Computed values

Cd2Pb2S2SeTe [Amm2] | DFT (PBEsol) | m<sub>e</sub>*: 0.36 m₀
GaAl<sub>2</sub>As<sub>3</sub> [No. 156], +2.4% (0001) biaxial strain | hybrid DFT (HSE06) | m<sub>e</sub>*: 0.11 m₀
wurtzite GaAs [P63mc], +3% biaxial strain in the (11-20) plane | TASK | m<sub>e</sub>*: 0.06 m₀; vs experiment: unstrained GaAs (zinc blende, F-43m): electron mass = 0.067 m_e (literature value)
fluorite CaF<sub>2</sub> | mBJ | m<sub>e</sub>*: 3.34 m₀
Cs2NaCoC6N6 [Fm-3m] | DFT (r2SCAN) (remark: doubtful: two programs disagree under PBEsol) | m<sub>e</sub>*: 6.49 m₀
Cs₃KRb₂O₆ [Imm2] | r2SCAN+D4 | m<sub>e</sub>*: 0.65 m₀
BaAu2SnSeS3 [P1] | HISS | m<sub>e</sub>*: 0.35 m₀
GaAlBAs<sub>3</sub> [No. 8] | hybrid DFT (HSE06) (remark: doubtful) | m<sub>e</sub>*: 0.33 m₀